DFT results

Calculations on HgZn$_4$Se$_4$Te (Imm2) with DSH yield a theoretical band-gap energy of 1.7 eV.
Calculations on HfTiMoCu (P4mm) with DFT (PBEsol) yield a bulk modulus B$_0$ of 152 GPa.
With DFT (r2SCAN), we obtain for Al$_4$AsSb$_3$ (P3m1) (+3% uniaxial strain along [0001], other dimensions held) an average nearest-neighbour interatomic distance of 2.618 angstrom, a d$_{min}$(As–first shell) of 2.524 angstrom and a longest center-to-vertex distance in the As coordination polyhedron of 2.586 angstrom.
With hybrid DFT (HSE06), we obtain for SnPb$_4$Se$_2$Te$_3$ (R3m) a mean atomic volume of 32 Å³ per atom.
Calculations on HfMoS3Te (P3m1) with mBEEF (remark: doubtful: it includes the strain energy of another functional's geometry) yield an enthalpy of formation of -0.8 eV atom⁻¹.
With DFT-LDA, we obtain for Rb$_2$CuAuC$_4$ (Pmmm) (at 1.5 GPa) (remark: doubtful: it relaxed to a cell whose proportions differ from the given one's by over 8%) a mean atomic volume of 21 Å³ per atom.
Calculations on ScTaO$_4$ (I4$_1$md) with DFT (PBEsol) yield a hole effective mass (harmonic mean over directions) of 2.204 m_0, a G$_{VRH}$ of 94.72 GPa, a Young's modulus E in the Hill approximation of 246.7 GPa, an elastic stiffness c11 of 433.2 GPa and an elastic stiffness c12 of 22.47 GPa.
With PET-OMat-S (machine-learned potential), we obtain for CaIrGa$_3$ (I4mm) a bulk modulus B$_0$ of 62 GPa.
With DFT (PBEsol), we obtain for Ruddlesden–Popper Cs$_3$Cd$_2$Cl$_7$ a mean atomic volume of 31 Å³ per atom.
With mTASK, we obtain for Ba$_2$AuAs (R3m) an average electron effective mass of 0.60 m_0.
With MN15, we obtain for Al5As4Sb (Imm2) (on the lattice of Ga5As4Sb) a theoretical direct gap E$_g$,dir of 2.818 eV.
Calculations on CsKSe (C2/m) (on the lattice of CsTlSe) with DFT (r2SCAN) yield an average nearest-neighbour interatomic distance of 3.161 angstrom and an avg. NN distance at the K site (3 neighbors) of 3.085 angstrom.
With DFT (PBEsol), we obtain for KNaAg$_2$C$_4$N$_4$ (P2/m) a mass density of 2.626 g/cc, an average nearest-neighbour interatomic distance of 1.552 angstrom, a length of lattice vector a of 6.825 angstrom, a b lattice parameter of 3.865 angstrom, a c of 9.378 angstrom and a conventional-cell β of 102.5 degrees.
With DD-RSH-CAM, we obtain for CdZn$_3$SSe$_3$ (P3m1) (on the lattice of MgZn3SSe3) a theoretical band-gap energy of 2.5 eV.
Calculations on HgAsP (R3m) with hybrid DFT (HSE06) yield a theoretical direct gap E$_g$,dir of 1.520 eV.
With MACE-MPA-0 (machine-learned potential), we obtain for LuGaNb$_2$O$_8$ (Cm) an enthalpy of formation of -2.8 eV atom⁻¹.
With DFT (r2SCAN), we obtain for 9R-BaSiO$_3$ a static dielectric constant ε$_0$ of 23. Experimentally, BaSiO3 (P212121) has a static permittivity of 11.1 (polycrystal, 92.4% dense, Hakki-Coleman resonator).
With OFR2, we obtain for Sc2Te3 (R-3c) a hole effective mass (harmonic mean over directions) of 0.171 m_0.
With hybrid DFT (HSE06), we obtain for Rh3Zn (Pmmm) an enthalpy of formation of -0.2 eV atom⁻¹.
With LDA (VWN), we obtain for Nb$_3$MoS$_8$ (R3m) (+3% biaxial strain in the (0001) plane) a mean density of states in a window of roughly ±0.4 eV centred on E$_F$ of 0.718 states/eV per atom.
With MS0, we obtain for ScGaAl$_2$N$_4$ (P4mm) (at 6 GPa) a mean atomic volume of 9 Å³ per atom.
Calculations on AgCuZnSnSe$_4$ (I$\bar{4}$) with DFT (r2SCAN) yield a mean atomic volume of 25 Å³ per atom.
Calculations on HfRuRhGa (F$\bar{4}$3m) with HSEsol (remark: without LO-TO splitting) yield a top zone-centre optical mode of 229 1/cm.
With r2SCAN+D3(BJ), we obtain for 1T-SnSe$_2$ (P$\bar{3}$m1) (remark: doubtful: two programs disagree under rVV10) a κ$_l$,avg (300 K) of 6.950 W/mK, a lattice contribution to the c-axis thermal conductivity at 300 K of 1.345 W/mK and a direction-averaged lattice contribution to the thermal conductivity at 300 K with every element isotopically pure of 7.083 W/mK. Experiment gives SnSe2 (P-3m1) a thermal conductivity of 0.9 W/(m K) (single crystal, along c, 300 K, laser flash).
With PET-OMat-S (machine-learned potential), we obtain for Mo$_2$Ru$_4$AgAl (R$\bar{3}$m) (-3.6% uniaxial strain along [0001]) a wavenumber of the lowest-lying optical phonon at the Brillouin zone centre (negative if imaginary) of 109.0 1/cm.
With DFT (PBEsol), we obtain for stannite Cu$_2$CdSnS$_4$ (I$\bar{4}$2m) (at 6 GPa) a wavenumber of the lowest-lying optical phonon at the Brillouin zone centre (negative if imaginary) of 44.53 1/cm.
Calculations on BaCaAs$_2$ (P$\bar{6}$m2) (-2% uniaxial strain along [1-100]) with HSEsol+SOC yield a theoretical direct gap E$_g$,dir of 0.972 eV, an E$_{strained}$ − E$_{unstrained}$ of 2.328 meV atom⁻¹ and an axial stress under uniaxial loading (tensile positive) of -1.206 GPa.
With MACE-MPA-0 (machine-learned potential), we obtain for V$_2$Ta$_3$ (R$\bar{3}$m) an enthalpy of formation of 0.0 eV atom⁻¹.
With rVV10, we obtain for Cu$_2$SiO$_3$ (Cmc2$_1$) (remark: doubtful) a length of lattice vector a of 9.369 angstrom.
Calculations on ZnSbP (I212121) with hybrid DFT (HSE06) yield an enthalpy of formation of -0.1 eV atom⁻¹.
With r2SCAN+D3(BJ), we obtain for InGa5Se5S (Cm) (at 2 GPa) a longest center-to-vertex distance in the Se coordination polyhedron of 2.617 angstrom and a volume strain ε$_V$ of -5.569 %.
With PBEsol+D3, we obtain for Ba$_2$MgTe$_2$F$_2$ (P$\bar{4}$m2) a mean atomic volume of 27 Å³ per atom.